DFT-PBEsol predicts that ordered CdS0.5Te0.5 (No. 160) has a polycrystalline shear modulus in the Voigt-Reuss-Hill approximation of 15.04 GPa, a polycrystalline Young's modulus (Hill) of 40.91 GPa, a second-order elastic constant C11 of 73.19 GPa, a second-order elastic constant C12 of 37.11 GPa, a second-order elastic constant C13 of 34.53 GPa and a second-order elastic constant C33 of 80.20 GPa.

DFT-PBEsol gives 2H-SiC (P63mc) (-1.6% biaxial strain in the (11-20) plane) a polycrystalline shear modulus in the Voigt-Reuss-Hill approximation of 187.9 GPa, a polycrystalline Young's modulus (Hill) of 449.4 GPa, a strain energy of 9.578 meV atom⁻¹, an average in-plane stress (tensile positive) of -9.188 GPa and a ν_VRH of 0.196. Experiment gives SiC (α (mainly 6H), P63mc) a shear modulus of 183 GPa (ceramic, pressureless sintered with B, residual graphite, density 3.163 g/cm3, ultrasonic wave speeds). Experiment gives unstrained SiC (phase not stated) a Young's modulus of 430 GPa (fibre). Experiment gives unstrained SiC (α, P63mc) a Poisson's ratio of 0.16 (ceramic, sintered).

DFT-PBEsol predicts that AlBN2 (No. 115) has a polycrystalline shear modulus in the Voigt-Reuss-Hill approximation of 179.8 GPa, a polycrystalline Young's modulus (Hill) of 440.6 GPa, a second-order elastic constant C11 of 566.1 GPa, a second-order elastic constant C12 of 39.79 GPa and a second-order elastic constant C13 of 171.6 GPa.

PET-MAD-S 1.6+D3(BJ) (machine-learned potential) gives half-Heusler GeHfPt a polycrystalline shear modulus in the Voigt-Reuss-Hill approximation of 55.69 GPa, a polycrystalline Young's modulus (Hill) of 150.0 GPa, a second-order elastic constant C11 of 212.8 GPa, a second-order elastic constant C12 of 138.6 GPa, a second-order elastic constant C44 of 73.12 GPa and a ν_VRH of 0.347.

SevenNet-0 (machine-learned potential) predicts that β-brass (CuZn) has a polycrystalline shear modulus in the Voigt-Reuss-Hill approximation of 13.89 GPa, a polycrystalline Young's modulus (Hill) of 40.06 GPa, a second-order elastic constant C11 of 118.4 GPa, a second-order elastic constant C12 of 114.9 GPa, a second-order elastic constant C44 of 38.40 GPa and a ν_VRH of 0.443. Experimentally, it has a shear modulus of 36.9 GPa (298 K, Hill average of single-crystal elastic constants, ultrasonic), a C11 of 129 GPa, a C12 of 110 GPa (B2, single crystal, 298 K), a C44 of 82.4 GPa (experiment) and a Poisson's ratio of 0.356 (298 K, adiabatic, Hill average of single-crystal elastic constants, ultrasonic). Experimentally, CuZn (bcc) has a Young's modulus of 98.067 GPa (polycrystal).

DFT-PBEsol gives AgSe2Tl (No. 122) a polycrystalline shear modulus in the Voigt-Reuss-Hill approximation of 12.83 GPa, a polycrystalline Young's modulus (Hill) of 35.44 GPa, a second-order elastic constant C11 of 58.64 GPa, a second-order elastic constant C12 of 45.33 GPa, a second-order elastic constant C13 of 45.10 GPa and a second-order elastic constant C33 of 59.76 GPa.

PET-OMAD-S (machine-learned potential) gives Be5Pt (F-43m) a polycrystalline shear modulus in the Voigt-Reuss-Hill approximation of 143.2 GPa, a polycrystalline Young's modulus (Hill) of 333.8 GPa, a second-order elastic constant C11 of 370.9 GPa, a second-order elastic constant C12 of 63.79 GPa, a second-order elastic constant C44 of 136.7 GPa and a ν_VRH of 0.165.

DFT-PBEsol predicts that B1 HK has a polycrystalline shear modulus in the Voigt-Reuss-Hill approximation of 11.14 GPa, a polycrystalline Young's modulus (Hill) of 26.71 GPa, a second-order elastic constant C11 of 32.13 GPa, a second-order elastic constant C12 of 6.15 GPa, a second-order elastic constant C44 of 10.05 GPa and a maximum phonon frequency at Γ (simulation cell) of 651.3 cm⁻¹.